Simulation summary

r2SCAN gives the neutral Rh_{Te} defect in a sheet of GeRhTe3 (30-site supercell) (remark: doubtful: a missing or small moment may come from starting with too little spin, or none) a calculated largest energy gap near the Fermi level of 0.796 eV and a calculated highest occupied to lowest unoccupied eigenvalue gap of 0.000 eV.

mTASK gives the As_{S} defect (site 2 of 2) in a sheet of Mo2S2SeTe (doped with 25% arsenic) a calculated largest energy gap near the Fermi level of 1.134 eV and a calculated highest occupied to lowest unoccupied eigenvalue gap of 0.000 eV.

DD-RSH-CAM gives MgLa2GeO6 (R-3) a calculated largest energy gap near the Fermi level of 7.380 eV and a calculated highest occupied to lowest unoccupied eigenvalue gap of 7.380 eV.

WC predicts that PbCdSeTe (R3m) has a calculated largest energy gap near the Fermi level of 1.165 eV and a calculated highest occupied to lowest unoccupied eigenvalue gap of 1.165 eV.

PBE0 gives a neutral H interstitial in SrRhO6At (P312) (27-atom cell) (remark: doubtful) a calculated largest energy gap near the Fermi level of 1.962 eV.

As measured, undoped Sr2Ta2O7 (Cmcm) has a band gap of 4.6 eV (powder). HSE06 predicts that the S_{O} defect (3-fold site) in Sr2Ta2O7 (C2/m) (1-in-21 replacement) has a calculated largest energy gap near the Fermi level of 4.931 eV and a calculated highest occupied to lowest unoccupied eigenvalue gap of 4.931 eV.

r2SCAN0 predicts that CsBeBr3 (R3m) has a calculated largest energy gap near the Fermi level of 6.683 eV and a calculated highest occupied to lowest unoccupied eigenvalue gap of 6.683 eV.

HSE06 predicts that Be2Cd5GaSe8 (P1) (short dopant–dopant distance) has a calculated largest energy gap near the Fermi level of 1.426 eV and a calculated highest occupied to lowest unoccupied eigenvalue gap of 1.426 eV.

In the lab, YN (Fm-3m) shows a band gap of 1.5 eV. DD-r2SCANH+SOC gives rock-salt YN (Fm-3m) a calculated largest energy gap near the Fermi level of 1.150 eV and a calculated highest occupied to lowest unoccupied eigenvalue gap of 1.150 eV.

HSE06 predicts that Ge2Si9C (Cm) has a calculated largest energy gap near the Fermi level of 0.951 eV and a calculated highest occupied to lowest unoccupied eigenvalue gap of 0.951 eV.

HISS+SOC predicts that O substituting for S in Ag3SbS2Se2 (C2) (1 in 8) (remark: doubtful) has a calculated largest energy gap near the Fermi level of 1.360 eV.

r2SCANh predicts that the As_{N} defect in AgNCO (P2_1/m) (1-in-8 replacement) has a calculated largest energy gap near the Fermi level of 3.578 eV and a calculated highest occupied to lowest unoccupied eigenvalue gap of 3.578 eV.

As measured, LiCl (Fm-3m) has an optical gap of 8.6 eV (lowest absorption peak). SCAN+rVV10 predicts that LiCl (F-43m) has a calculated largest energy gap near the Fermi level of 6.654 eV and a calculated highest occupied to lowest unoccupied eigenvalue gap of 6.654 eV.

DD-RSH-CAM gives the neutral V_{As} defect (site 3 of 3) in Al7P2As5 (Imm2) (28-site supercell) a calculated largest energy gap near the Fermi level of 0.773 eV, a calculated highest occupied to lowest unoccupied eigenvalue gap of 0.415 eV, a net spin magnetization integrated over the cell of 1 μB and a maximum site-projected spin moment of 0.093 μB.

HSE06 predicts that the Sn_{Pb} defect in BaPbTi2O6 (Amm2) (1-in-4 replacement) has a calculated largest energy gap near the Fermi level of 2.973 eV and a calculated highest occupied to lowest unoccupied eigenvalue gap of 2.973 eV.

SCAN0 gives Hg substituting for Zn in Zn3Si3WO12 (R3) (1 in 6) a calculated largest energy gap near the Fermi level of 5.681 eV and a calculated highest occupied to lowest unoccupied eigenvalue gap of 5.681 eV.